compound, space group, case, lab value, functional, result
diopside (calcium magnesium metasilicate), -, +2% biaxial strain in the (001) plane, "CaMgSi2O6 (C2/c): a = 9.752, b = 8.926, c = 5.248 Å (powder XRD, on the paper's own axes); unstrained CaMgSi2O6 (diopside, C2/c): density = 3.3 g/cm³ (specific gravity)", DFT-r2SCAN, unit cell dimension a 9.946 Å; b-axis length 9.089 Å; unit-cell parameter c 5.242 Å; density ρ 3.171 g/cm³; average distance from each atom to its closest neighbor 1.735 Å; min. O–1NN distance 1.598 Å
Fe2Ni, P-3m1, -, -, DFT-PBEsol, unit cell dimension a 3.962 Å; unit-cell parameter c 2.417 Å; density ρ 8.611 g/cm³; average distance from each atom to its closest neighbor 2.407 Å; min. Ni–1NN distance 2.417 Å; maximum distance from Ni to its first-shell neighbors 2.438 Å
NbSnS4, -, sheet, -, DFT-PBEsol, unit cell dimension a 3.490 Å; b-axis length 6.416 Å; average distance from each atom to its closest neighbor 2.485 Å; out-of-plane distance between the outermost atoms 2.892 Å
TiRhPdSn, F-43m, at 15 GPa, -, DFT-PBEsol, unit cell dimension a 6.184 Å; density ρ 10.56 g/cm³; average distance from each atom to its closest neighbor 2.678 Å
scheelite-type NaO4I, -, -, "a = 5.32, c = 11.93 Å (scheelite type), density = 4.12 g/cm³ (tetragonal, single crystal)", DFT-PBE, unit cell dimension a 5.433 Å; unit-cell parameter c 12.21 Å; density ρ 3.943 g/cm³; average distance from each atom to its closest neighbor 1.932 Å
SnGeSi, Cm, +0.8% biaxial strain in the (100) plane, -, DFT-PBE, unit cell dimension a 15.61 Å; b-axis length 4.199 Å; unit-cell parameter c 10.16 Å; density ρ 4.556 g/cm³; average distance from each atom to its closest neighbor 2.524 Å; min. Sn–1NN distance 2.592 Å
K4FeO3, C2/m, -, -, PBE+U, unit cell dimension a 12.03 Å; b-axis length 5.060 Å; unit-cell parameter c 11.84 Å; angle β between the conventional lattice vectors a and c 93.20 deg
titanium dioxide(B), C2/m, -1.2% biaxial strain in the (010) plane, "TiO2 (C2/m): a = 12.179, b = 3.741, c = 6.525 Å (powder, diffraction, on the paper's own axes); unstrained TiO2 (TiO2(B), monoclinic, C2/m): density = 3.73 g/cm³", DFT-PBEsol, unit cell dimension a 12.03 Å; b-axis length 3.770 Å; unit-cell parameter c 6.459 Å; density ρ 3.787 g/cm³; average distance from each atom to its closest neighbor 1.848 Å; min. Ti–1NN distance 1.761 Å
CsSrBr3 (cesium strontium bromide), P1, -, -, DFT-PBE, unit cell dimension a 6.026 Å; b-axis length 6.026 Å; unit-cell parameter c 6.027 Å; density ρ 3.492 g/cm³; average distance from each atom to its closest neighbor 3.242 Å; min. Sr–1NN distance 3.010 Å
TiMoN2, P-3m1, -, -, DFT-PBE, unit cell dimension a 2.864 Å; unit-cell parameter c 5.568 Å; density ρ 7.212 g/cm³; average distance from each atom to its closest neighbor 2.146 Å; min. Ti–1NN distance 2.131 Å; maximum distance from Ti to its first-shell neighbors 2.131 Å
Bi2Se3, -, sheet, -, DFT-r2SCAN, unit cell dimension a 4.156 Å; average distance from each atom to its closest neighbor 2.903 Å; out-of-plane distance between the outermost atoms 6.995 Å
Ti3PtSi4, Pm, +1% uniaxial strain along [001], -, DFT-PBEsol, unit cell dimension a 4.910 Å; b-axis length 3.702 Å; unit-cell parameter c 6.393 Å; density ρ 6.447 g/cm³; average distance from each atom to its closest neighbor 2.460 Å; min. Ti–1NN distance 2.489 Å